Calculated properties

| crystal | symmetry | system | method | average volume per atom [Å³ per atom] | experiment |
|---|---|---|---|---|---|
| rhombohedral BiAgS2 | R-3m | +1.2% axial strain in the [11-20] direction | DFT-PBEsol | 21.3 | unstrained BiAgS2 (P-3m1): volume 22.79 Å³/atom (diffraction) |
| hexagonal La2O2S | P-3m1 | +1.2% axial strain in the [0001] direction | MACE-MPA-0 (machine-learned potential) | 20.0 | unstrained La2O2S (P-3m1): volume 19.70 Å³/atom (diffraction) |
| zinc-blende CdO | - | under biaxial strain of +0.75% in the (001) plane | DFT (LDA) | 15.9 | unstrained CdO (Fm-3m): volume 12.94 Å³/atom (diffraction) |
| tetragonal Fe2ScKO4 | P4/mmm | - | PET-OMat-S (machine-learned potential) | 13.6 | - |
| MoP | P63/mmc | at 10 GPa | DFT-PBE | 13.9 | MoP (P-6m2) at ambient pressure: volume 14.35 Å³/atom (diffraction) |
| MgB2TiO6 | R-3 | -1.6% biaxial strain in the (11-20) plane | SevenNet-0 (machine-learned potential) | 9.2 | - |
| rhombohedral ordered CdS0.5Te0.5 | R3m | - | TPSS | 30.9 | - |
| tetragonal InTe | - | under 8 GPa | SevenNet-l3i5 (machine-learned potential) | 26.5 | InTe (Fm-3m) at ambient pressure: volume 29.22 Å³/atom (diffraction) |
| orthorhombic Ru2SrBaO6 | Imm2 | +1.5% axial strain in the [010] direction | SevenNet-0 (machine-learned potential) | 13.1 | - |
| MgZnZr2O6 | R3 | - | MACE-MPA-0 (machine-learned potential) | 12.1 | - |
| 2H-WSe2 | - | - | r2SCAN+rVV10+SOC | 20.7 | volume 20.15 Å³/atom (diffraction) |
| orthorhombic ordered Ga0.5Al0.5P | Pmn21 | - | DFT-PBE | 20.9 | - |